DFT results

According to r²SCAN+U and HSE06, RbCoF3 (Pm-3m) has a static relative permittivity of 6.2. In experiments on it, the static permittivity is 6.14 (capacitance at 100 kHz).